| Crystal | Symmetry | System | Functional | Remark | Result | expt. |
|---|---|---|---|---|---|---|
| SnPtTa4S12 | P-1 | - | PET-MAD-S 1.6 (machine-learned potential) | doubtful: it includes the strain energy of another functional's geometry | formation energy from the elements -0.93 eV atom⁻¹ | - |
| KPrTe4 | #125 | - | SevenNet-l3i5 (machine-learned potential) | - | atomic volume 36.7 A^3/atom | volume = 34.89 Å³/atom (diffraction) |
| Ga2S2Te (010) | #9 | 13.9 Å film | HSE | - | calculated E_gap 1.80 eV | - |
| Sr2N2Cl (010) | #15 | 4.1 Å film | LDA | doubtful | WF 1.43 eV | - |
| ordered Cd0.8Zn0.2Se0.2Te0.8 | #8 | - | HSE | - | calculated maximum gap around the Fermi energy 1.346 eV; calculated energy of the lowest unoccupied state relative to the highest occupied state 1.346 eV | - |
| Co3ZnC | #221 | cadmium replacing zinc (CdZn), 12.5% Cd | PBEsol+DMFT | - | largest screened d-shell local moment in the paramagnetic phase 0.388 Bohr magnetons; largest unscreened (instantaneous) d-shell local moment 1.443 Bohr magnetons | - |
| InGaAl10Sb2As10 | #42 | - | MACE-MPA-0 (machine-learned potential) | - | polycrystalline P-wave velocity 5.256 km/s; aggregate shear-wave velocity V_S 2.733 km/s; elastic-constant Debye temperature T_D 312.4 K | - |
| Y3IrAl3SnGe | P3 | neutral Y vacancy, 27-atom cell | r²SCAN | - | density of states within about 0.4 eV of the Fermi energy 0.231 states/eV per atom | - |
| TiSnS4 (110) | #74 | 7.5 Å film | LDA | - | valence band maximum below the vacuum level 6.16 eV | - |
| Ti3Mo3Ru7 | #160 | hafnium replacing molybdenum (HfMo) (next to 4 Mo and 12 Ru), 1 in 12 | GGA-PBEsol | - | substitution energy E_sub -1.93 eV | - |
| Zr2RuPt3Si4 | #115 | tantalum replacing zirconium (TaZr), 1 in 8 | HSE | - | density of states within about 0.4 eV of the Fermi energy 0.224 states/eV per atom | - |
| NiCuSn2 | #164 | aluminum replacing tin (AlSn), 1 in 18 | HISS | - | density of states within about 0.4 eV of the Fermi energy 0.276 states/eV per atom | - |